{"compound": "tetragonal Co3Pu4Y", "space_group": "I4/mcm, No. 140", "method": "GGA-PBEsol", "remark": "doubtful", "average volume per atom [A^3/atom]": 19}
{"compound": "cubic FeN2Ti7", "space_group": "Fm-3m, No. 225", "method": "MACE-MPA-0 (machine-learned potential)", "remark": "not the ground state", "average volume per atom [A^3/atom]": 14}
{"compound": "tetragonal AlPd8", "space_group": "I4/mmm, No. 139", "system": "at a pressure of 3 GPa", "method": "MACE-MPA-0 (machine-learned potential)", "average volume per atom [A^3/atom]": 15}
{"compound": "monoclinic Co2GeSi", "space_group": "Cm, No. 8", "system": "[001] axis strained uniaxially by -1.6%", "method": "r²SCAN", "average volume per atom [A^3/atom]": 12}
{"compound": "tetragonal AlMn2Pb", "space_group": "P4/mmm, No. 123", "method": "GGA-PBEsol", "average volume per atom [A^3/atom]": 16}
{"compound": "tetragonal F2Mn", "space_group": "I4/mmm, No. 139", "method": "CHGNet 0.3.0 (machine-learned potential)", "average volume per atom [A^3/atom]": 12, "expt.": "F2Mn (P42/mnm): volume = 13.10 Å³/atom (diffraction)"}
{"compound": "trigonal S6TiZr2", "space_group": "P-31c, No. 163", "method": "rev-vdW-DF2", "average volume per atom [A^3/atom]": 21}
{"compound": "rhombohedral CuLuO3", "space_group": "R-3c, No. 167", "method": "SevenNet-l3i5 (machine-learned potential)", "average volume per atom [A^3/atom]": 11}